GGA-PBEsol predicts that monoclinic Sc$_2$Cl$_3$Br$_3$ [Pm] has a density of 3.040 g/cc, a mean nearest-neighbour distance of 2.560 Å, a cell parameter along the b axis of 3.411 Å, a cell angle beta (conventional cell) of 117.2 deg and a mean distance d$_{avg}$ of the 9 nearest atoms from the Sc site of 2.896 Å.
GGA-PBE predicts that a sheet of InSe has an average in-plane Young's modulus of the sheet of 47.14 N/m.
MACE-MPA-0+D3(BJ) (machine-learned potential) predicts that monoclinic Cd$_2$SnZnO$_4$ [Pm] (+2.4% (001) biaxial strain) has a mean atomic volume of 15.3 Å^3/atom.
GGA-PBEsol gives monoclinic VTi$_2$ZrN$_4$ [P2/m] (-1% (010) biaxial strain) a mean atomic volume of 9.7 Å^3/atom.
GGA-PBEsol predicts that trigonal Sc$_5$Al$_3$N$_8$ [P3m1] has a mean atomic volume of 12.0 Å^3/atom.
SevenNet-0 (machine-learned potential) predicts that trigonal BeNiO$_2$ [P3m1] has a lowest Γ-point phonon frequency excluding acoustic modes (imaginary reported as negative) of 129.3 1/cm.
LDA predicts that trigonal PTaC$_2$ [P3m1] has a density of electronic states g(E) within roughly 0.4 eV on either side of the Fermi level of 0.210 states/eV per atom.
GGA-PBE gives LaFeSi [P4/nmm] (at 5 GPa) a density of electronic states g(E) within roughly 0.2 eV on either side of the Fermi level of 0.850 states/eV per atom.
HSEsol gives cubic perovskite lead metastannate [Pm-3m] a calculated smallest direct gap of 4.067 eV. In the lab, PbSnO3 (Fd-3m) shows a band gap of 2.8 eV (powder, UV-vis diffuse reflectance).
GFN1-xTB (tight binding) predicts that monoclinic Al$_2$PAs [Pm] has a mean atomic volume of 21.4 Å^3/atom.
LDA predicts that orthorhombic cesium peroxide [Immm] (remark: without LO-TO splitting) has a highest optical phonon frequency at Γ of 856 1/cm. Experimentally, CsO (Immm) has a highest zone-centre phonon of 742 cm⁻¹ (by Raman scattering).
GGA-PBE predicts that SbBN2 [P-6m2] has a density of electronic states g(E) within roughly 0.2 eV on either side of the Fermi level of 0.518 states/eV per atom and a mean Fermi speed of 5.404 10⁵ m/s.